Computed values

As measured, unstrained CoSi2 (Fm-3m) has a volume of 12.87 Å³/atom (diffraction). fluorite-type CoSi2 (-4.5% equibiaxial strain in (001)) was studied in DFT-r2SCAN, where its average volume per atom equals 12.1 Å³/atom.